Computed values

cubic lithium antimonide | HSE06@PBE | calculated smallest direct gap: 3.044 eV [expt.: Li3Sb (Fm-3m): smallest direct gap = 3.1 eV (film, optical)]
cubic boron phosphide | GFN1-xTB (tight binding) | calculated smallest direct gap: 3.184 eV [expt.: BP (F-43m): smallest direct gap = 4.25 eV (film, photo- and electroreflectance)]